At the r2SCAN meta-GGA level, orthorhombic GeSi2O6 (C222) ((001)-plane biaxial strain: -1.6%) shows a calculated smallest direct gap of 5.434 eV.
According to HSE06 hybrid DFT, AlLuO3 (P3m1) has a calculated smallest direct gap of 4.897 eV.
According to DFT (PBE), tetragonal ordered CsSnCl1.5I1.5 (P-4m2) has a calculated smallest direct gap of 0.290 eV.
At the PBE0@PBE level, monoclinic LaAgSTe (P2_1/c) ((010)-plane biaxial strain: +0.8%) shows a calculated smallest direct gap of 2.158 eV.
According to vdW-DF2, tetragonal YOI (P4/nmm) has a calculated smallest direct gap of 3.592 eV.
At the GW (G0W0@PBEsol) level, tetragonal ordered MgS0.5Se0.5 (P-4m2) ((001)-plane biaxial strain: +1.2%) shows a calculated smallest direct gap of 4.190 eV.
According to HSE06 hybrid DFT, orthorhombic ordered PbZr0.5Ti0.5O3 (Pmm2) ((010)-plane biaxial strain: +1.5%) has a calculated smallest direct gap of 3.637 eV.
According to DFT (PBE), monoclinic HfO2 (P2_1/c) (-1.5% biaxial strain parallel to (100), zero out-of-plane strain) has a calculated smallest direct gap of 4.053 eV. As measured, unstrained HfO2 (monoclinic, P21/c) has a smallest direct gap of 5.61 eV (powder, 300 K, diffuse reflectance).
According to HSE06@PBE, a two-dimensional (2D) nanosheet of As2S3 (in-plane uniaxial ε = -2%, ⊥ shortest lattice translation) has a calculated smallest direct gap of 3.127 eV.
At the HSE06@PBE level, rhombohedral Lu2Te3 (R-3c) shows a calculated smallest direct gap of 2.123 eV.
At the HSE06@PBE level, orthorhombic Ge2NI (Pmn2_1) shows a calculated smallest direct gap of 1.433 eV.
According to HSE06 hybrid DFT, hexagonal CuF (P6_3mc) has a calculated smallest direct gap of 2.377 eV.
At the r2SCAN meta-GGA level, TiO2(B) (C2/m) shows a calculated smallest direct gap of 3.279 eV. Experimentally, TiO2 (anatase, I41/amd) has a smallest direct gap of 3.5 eV.
According to HSE06@PBE, beta-quartz GeO2 (P6222) has a calculated smallest direct gap of 5.314 eV. In the lab, GeO2 (rutile, P42/mnm) shows a band gap of 4.6 eV (single crystal, spectroscopic ellipsometry).
At the DFT (PBEsol) level, orthorhombic ZrSi3O8 (Fmm2) shows a calculated smallest direct gap of 4.930 eV.
At the LAK level, a two-dimensional (2D) nanosheet of ordered SnSe1.5S0.5 shows a calculated smallest direct gap of 1.348 eV.
According to LDA+U, tetragonal MgPbO2 (P4mm) has a calculated smallest direct gap of 2.344 eV.
According to PBE0@PBE, monoclinic ordered W0.5Mo0.5O3 (P2_1/m) ((001)-plane biaxial strain: +2%) has a calculated smallest direct gap of 4.604 eV.
At the GW (G0W0@LDA) level, 4H-SnS2 shows a calculated smallest direct gap of 2.219 eV. Experimentally, SnS2 (CdI2 type, P-3m1) has a smallest direct gap of 2.88 eV (single crystal, forbidden direct transitions, optical absorption).
At the PBE+D3(BJ) level, monoclinic ordered Ge0.75Si0.25O2 (P2) (applied [001]–[010] shear of +3%) shows a calculated smallest direct gap of 2.141 eV.
According to GW (G0W0@PBEsol), orthorhombic BaTiO3 (Amm2) ((100)-plane biaxial strain: +2.4%) has a calculated smallest direct gap of 5.066 eV. As measured, unstrained BaTiO3 (tetragonal, P4mm) has a smallest direct gap of 3.05 eV (single crystal, 298 K, from k^2 extrapolation, optical absorption edge).
At the PBE0@PBE level, trigonal ordered SnS1.5Se0.5 (P3m1) shows a calculated smallest direct gap of 2.468 eV.
According to DFT (PBE), rhombohedral ordered In0.5Al1.5O3 (R3) ((10-10)-plane biaxial strain: -0.75%) has a calculated smallest direct gap of 3.634 eV.
At the DFT (PBEsol) level, ZrSiC2 (Cm) shows a calculated smallest direct gap of 0.408 eV.
According to HSE06@PBE, monoclinic LiAgF4 (P2_1/c) has a calculated smallest direct gap of 3.759 eV.
According to r2SCAN meta-GGA, orthorhombic ordered In0.25Ga0.75P0.75As0.25 (Amm2) has a calculated smallest direct gap of 1.319 eV.
According to DFT (PBEsol), KAgCl2 (P-3m1) has a calculated smallest direct gap of 2.585 eV.
According to GW (G0W0@PBE), monoclinic ordered In0.5Ga0.5P0.75As0.25 (Pm) has a calculated smallest direct gap of 1.262 eV.
At the DFT (PBE) level, Ga5P2As3 (I-4m2) shows a calculated smallest direct gap of 0.655 eV. In experiments on GaAs0.6P0.4 (alloy, F-43m), the band gap is 1.91 eV (300 K).
At the HSE06@PBE level, SiPCl (P1) (+1.6% uniaxial strain along [001], other dimensions held) shows a calculated smallest direct gap of 1.476 eV.
At the HSE06@PBE level, BaPbSn2O6 (P4/mmm) shows a calculated smallest direct gap of 3.566 eV.
At the DFT (PBEsol) level, tetragonal YInF6 (P4/mmm) ((110)-plane biaxial strain: +0.75%) shows a calculated smallest direct gap of 4.787 eV.